First-principles data

1. cubic GaN: r²SCAN+D3(BJ) volume 11.6 Å³/atom; vs experiment: GaN (P63mc): volume = 11.52 Å³/atom (diffraction)
2. Si6GeC5 (P31m): PET-OMat-S (machine-learned potential) volume 11.9 Å³/atom
3. cubic BaSnO3 (Pm-3m), at p = 6 GPa: PBE volume 14.1 Å³/atom; vs experiment: BaSnO3 (Pm-3m) at ambient pressure: volume = 13.87 Å³/atom (diffraction)
4. ordered InSe0.75S0.25 (P3m1): PET-OMAD-S+D3(BJ) (machine-learned potential) volume 26.8 Å³/atom
5. TiTaRu2 (P4/mmm): MACE-MPA-0 (machine-learned potential) volume 15.2 Å³/atom
6. ordered Ge1.5Si1.5N4 (Imm2), -0.75% biaxial strain parallel to (001): PBEsol volume 9.1 Å³/atom
7. Sr2TiN2Br2 (I4/mmm), +0.8% uniaxial strain along [001]: PET-OMAD-S (machine-learned potential) volume 19.8 Å³/atom
8. Pt3NiCu8 (Pmmm): MACE-MPA-0 (machine-learned potential) volume 12.9 Å³/atom
9. W2TiGeSi5 (I4mm): PBEsol volume 13.8 Å³/atom
10. TiSi2O6 (C222): PBE volume 16.0 Å³/atom
11. Ga2AlPAs2 (I-4m2): PET-OMAD-S+D3(BJ) (machine-learned potential) volume 21.2 Å³/atom
12. ordered MoS0.5Se1.5 (P-3m1), +1.6% biaxial strain parallel to (0001): GFN1-xTB (tight binding) (remark: doubtful: it relaxed to a cell whose proportions differ from the given one's by over 8%) volume 20.2 Å³/atom
13. PbSiGe2 (Pmm2), uniaxial strain ∥ [100]: +1.5%: PBE volume 27.4 Å³/atom
14. Au2Ta2P3Cl3 (Amm2): MACE-MPA-0 (machine-learned potential) volume 19.6 Å³/atom
15. Ir2PtNiSi4 (Pm), -2% biaxial strain parallel to (100): r²SCAN volume 13.6 Å³/atom
16. Tl3AsSe3 (R3m): SevenNet-l3i5 (machine-learned potential) volume 31.7 Å³/atom; vs experiment: volume = 28.50 Å³/atom (diffraction)